With GGA-PBEsol, we obtain for CaAgTeF [P4/nmm] (remark: without LO-TO splitting) a top zone-centre optical mode of 268 cm^-1.

Calculations on D022 TiAl3 (under 3 GPa) with GGA-PBEsol yield a B0 of 124 GPa. As measured, TiAl3 (tI8, I4/mmm) at ambient pressure has a bulk modulus of 105.6 GPa (polycrystal, average of single-crystal constants).

Calculations on TaPt2Ga [Fm-3m] with DFT-LDA yield a V/N of 15.4 A^3/atom.

Calculations on zinc-blende GaAs [F-43m] (-1.5% uniaxial strain along [110], other dimensions held) with GW (G0W0 from PBEsol) yield a computed band gap of 1.35 eV. Measurements on unstrained GaAs (cubic, F-43m) find a band gap of 1.42 eV (direct).

Calculations on AgAl intermetallic [P2_13] (lattice parameters set to PdAl values) with LDA (VWN) yield a DOS near EF (about ±0.2 eV) of 0.240 states/eV per atom.

With PET-OMat-S (machine-learned potential), we obtain for B2 CoAl [Pm-3m] a V/N of 11.6 A^3/atom.

With PBE0, we obtain for YLuNi2Sb2 [P-4m2] a computed band gap of 1.16 eV.

With PET-OMAD-S (machine-learned potential), we obtain for rock-salt ZrN [Fm-3m] (uniaxial strain ε = +0.5% along [110]) a ΔE vs. the undeformed cell of 0.257 meV atom⁻¹ and an axial stress under uniaxial loading (tensile positive) of 1.416 GPa.

With vdW-DF-cx, we obtain for TiSiC2 [P-4m2] an orientationally averaged effective hole mass (harmonic average) of 0.736 m_e.

Calculations on cubic Laves phase CaIr2 with GGA-PBEsol yield a V/N of 17.5 A^3/atom.

Calculations on Ti2Ag intermetallic [I4/mmm] with GGA-PBE yield a V/N of 17.4 A^3/atom.

With GGA-PBEsol, we obtain for LaAuGe [P63mc] (-0.8% uniaxial strain along [0001]) a ΔE vs. the undeformed cell of 0.234 meV atom⁻¹ and an axial stress under uniaxial loading (tensile positive) of -0.473 GPa.

Calculations on HfRu intermetallic [Pm-3m] (lattice parameters set to TiRu values) with r²SCAN yield a ρ(300 K) of 3.4 μΩ-cm.

With GGA-PBE, we obtain for lead chloride (PbCl2) [Fm-3m] a Poisson's ratio from the Hill-averaged bulk and shear moduli of 0.364, a speed of sound (longitudinal, polycrystalline) of 3.154 km/s, a vt (polycrystal) of 1.456 km/s and a Debye characteristic temperature from elastic data of 158.4 K. As measured, PbCl2 (orthorhombic, Pnma) has a Poisson's ratio of 0.342 (single crystal, 298 K, isotropic Hill average from single-crystal elastic constants, Brillouin scattering), a longitudinal speed of sound of 2.698 km/s (298 K, isotropic Hill average from single-crystal constants, Brillouin scattering elastic constants), a transverse speed of sound of 1.323 km/s (298 K, isotropic Hill average from single-crystal constants, Brillouin scattering elastic constants) and a Debye temperature of 148.7 K (298 K, from elastic constants, from Hill average velocities, Brillouin scattering elastic constants).

With GGA-PBEsol, we obtain for Hf3TiN4 [P4/mmm] (on the lattice of Hf3ZrN4) a mean NN distance of 2.205 Å and an average Ti-site bond length (6 nearest neighbors) of 2.244 Å.

With LDA (VWN), we obtain for lanthanum aluminum germanide (LaAlGe) [I4_1md] (under 1.5 GPa) a computed band gap of 0.00 eV. When LaAlGe (body-centred tetragonal, LaPtSi type, I41md) at ambient pressure is measured, the band gap is 0 eV (metallic, no gap).